Computed values

Calculations on orthorhombic ordered HgS0.5Se0.25Te0.25 (Amm2) with PET-OMat-S (machine-learned potential) yield an elastic Debye temperature of 144.6 K.

Calculations on tetragonal Cs2SnCl4Br2 (I4/mmm) with HSEsol yield a calculated band gap of 3.42 eV.

Calculations on the In(Pd) defect (site 3 of 3) in orthorhombic La2Pd4GaAs3 (C222) (1-in-12 replacement) with r2SCAN+D3(BJ)-ATM yield a substitution energy of 1.53 eV.

Calculations on trigonal Ba2CaRuFe2O9 (P-3m1) with r2SCAN meta-GGA (remark: doubtful: the cell and its end members may not have kept one structure) yield an energy of mixing from Ba3RuFe2O9 and Ca3RuFe2O9 in the P-3m1 structure of 13.03 meV/atom.

With AM05, we obtain for the (100) surface of CaCu2Al2 (P4/nmm) (6.2 Å film) a work function of 3.27 eV.

With PET-OMAD-S (machine-learned potential), we obtain for monoclinic ordered CdSe0.25Te0.5S0.25 (Pm) a formation energy of -0.46 eV per atom.

With DFT (PBEsol), we obtain for SrMnTeO6 (P312) a hole mass (harmonic mean over directions) of 3.686 m_e, a shear modulus (Hill average) of 50.52 GPa, a Young's modulus (Hill average) of 130.8 GPa, an elastic constant C11 of 231.8 GPa, an elastic constant C12 of 104.4 GPa and an elastic constant C13 of 58.15 GPa.

With r2SCAN+rVV10+SOC, we obtain for Y2AgGa9 (P4/mmm) a density of states within about 0.4 eV of the Fermi level of 0.280 states/eV per atom.

Calculations on tetragonal NbWMo2Si8 (I4/mmm) with WC yield a density of states within about 0.4 eV of the Fermi level of 0.236 states/eV per atom.

With DFT-LDA, we obtain for monoclinic AcHO2 (100) (P2_1/m) (slab thickness = 17.3 Å) an ionization energy of 4.73 eV.

With DFT (PBEsol), we obtain for the neutral V(La) defect (next to 6 P) in monoclinic ordered LaP0.8Sb0.2 (C2/m) (30-atom supercell) a density of states within about 0.4 eV of the Fermi level of 0.535 states/eV per atom.

Calculations on orthorhombic ordered Cd0.5Zn0.5S (110) (Pmn2_1) (slab thickness = 6.8 Å) with HSE06 hybrid DFT yield a calculated smallest direct gap of 2.964 eV.

With DFT (PBEsol), we obtain for a neutral W-on-Mn antisite (8-fold site) in Ti2WMn3 (P4/mmm) (24-atom cell) a density of states within about 0.4 eV of the Fermi level of 0.692 states/eV per atom, a spin polarisation near the Fermi level of -4.52 %, a net spin moment of the cell of 0.857 μB and a largest spin moment on one atom of 0.268 μB.

With LDA+U, we obtain for cubic Cs3CrF6 (Fm-3m) a largest spin moment on one atom of 2.859 μB.

With HSE06 hybrid DFT, we obtain for cubic ZrCoNiSn (110) (F-43m) (slab thickness = 4.4 Å) (remark: doubtful: it includes the strain energy of another functional's geometry) a surface energy of 1.54 J/m².

Calculations on hexagonal CuSe2 (P6_3/mmc) with HSE06 hybrid DFT yield a calculated band gap of 0.00 eV. Experiment gives CuSe2 (Pa-3) a band gap of 0 eV (a metal, no gap).

With PET-OMat-S (machine-learned potential), we obtain for Pd2Au2AgCu2 (C2/m) a shear modulus (Hill average) of 32.04 GPa, a Young's modulus (Hill average) of 89.14 GPa, a Poisson's ratio (Hill average) of 0.391, a longitudinal speed of sound in a polycrystal of 3.723 km/s, a transverse speed of sound in a polycrystal of 1.573 km/s and an elastic Debye temperature of 212.7 K.

With SOGGA, we obtain for Hg4STe3 (P-4m2) a bulk modulus of 47 GPa.

With optB86b-vdW, we obtain for the neutral Sb(As) defect (site 2 of 3) in triclinic ordered Ga0.5Al0.5As0.5Sb0.5 (P1) (relative to the pure elements, supercell of 36 atoms) (remark: doubtful: it includes the strain energy of another functional's geometry) a formation energy of 0.56 eV.

With AM05, we obtain for NaCu4Se3S (P3m1) (remark: doubtful: it includes the strain energy of another functional's geometry) an energy of mixing from NaCu4S4 and NaCu4Se4 in the P-3m1 structure of 25.95 meV/atom.

Calculations on tetragonal Fe2CoGe (P4/mmm) with r2SCAN meta-GGA yield a density of states within about 0.4 eV of the Fermi level of 0.659 states/eV per atom, a spin polarisation near the Fermi level of -44.13 % and a largest spin moment on one atom of 2.892 μB.

Calculations on the neutral Ba(i) defect in rhombohedral Ba2BiNbO6 (R3) (30-atom supercell) with HSE06 hybrid DFT yield a calculated widest gap near the Fermi level of 2.634 eV and a calculated gap between filled and empty levels of 0.671 eV. As measured, Ba2BiNbO6 (double perovskite, R-3) has a band gap of 2.8 eV (film, 300 K, UV-vis-NIR absorption).

Calculations on the Zn(Ga) defect (next to 4 As) in orthorhombic ordered In0.5Ga0.5As0.75Sb0.25 (Pmm2) (1-in-8 replacement) with GAM (remark: doubtful) yield a substitution energy of 0.68 eV.

Calculations on triclinic V2Mo13 (001) (P-1) (slab thickness = 12.7 Å) with BLYP yield a calculated band gap of 0.00 eV.

With sX-LDA, we obtain for the (100) surface of RbNaS (P4/nmm) (9.3 Å film) a calculated smallest direct gap of 2.387 eV.

With rev-vdW-DF2, we obtain for the Ga(Pt) defect in tetragonal CrPtPd6 (P4/mmm) (1-in-4 replacement) a density of states within about 0.4 eV of the Fermi level of 1.326 states/eV per atom, a spin polarisation near the Fermi level of 30.39 % and a largest spin moment on one atom of 2.925 μB.

With DFT (PBEsol), we obtain for the neutral v(Se) defect (site 1 of 3) in a sheet of V2Se3 (30-atom supercell) a calculated gap between filled and empty levels of 0.059 eV.

Calculations on hexagonal Co3Pd (0001) (P6_3/mmc) (slab thickness = 8.2 Å) with PBEsol+SOC (remark: doubtful: it includes the strain energy of another functional's geometry) yield a surface energy of 2.27 J/m².

With DFT (PBEsol), we obtain for monoclinic V11Fe (C2/m) a density of states within about 0.4 eV of the Fermi level of 1.335 states/eV per atom.

With r2SCAN meta-GGA, we obtain for a neutral P vacancy in Cs2GeP2 (Ibam) (30-atom cell) a mean outward shift of the defect site's first shell of neighbours of -0.050 Å and a largest shift of a host atom of 0.272 Å.

With DFT (PBEsol), we obtain for a neutral Zn vacancy (8-fold site) in MgY3Zn4 (R-3m) (32-atom cell) a density of states within about 0.4 eV of the Fermi level of 0.694 states/eV per atom.

Calculations on the neutral As(P) defect (next to 4 B) in monoclinic AlB2P2As (P2_1) (48-atom supercell) with DFT-LDA yield a calculated widest gap near the Fermi level of 0.228 eV and a calculated gap between filled and empty levels of 0.228 eV.